NaHgSb (No. 129)
functional: r2SCAN meta-GGA
atomic volume: 27.7 Å3/atom

Mg2CoZnCu2 (C2/m)
functional: HISS
atomic volume: 14.3 Å3/atom

ZnPt₂Ga (No. 139)
functional: mBEEF
atomic volume: 14.0 Å3/atom

macedonite (lead titanium oxide), uniaxial [110] strain of -0.75%
functional: r2SCAN meta-GGA
atomic volume: 13.1 Å3/atom
expt.: unstrained PbTiO3 (P4mm): volume = 12.66 Å³/atom (90 K, diffraction)